NaBiPb₂O₆ in C2/m by r²SCAN → volume 17 Å³ per atom
bcc Fe in Im-3m, -0.8% uniaxial strain along [111] by GGA-PBEsol → volume 11 Å³ per atom; vs experiment: unstrained Fe (Im-3m): volume = 11.77 Å³/atom (300 K, diffraction)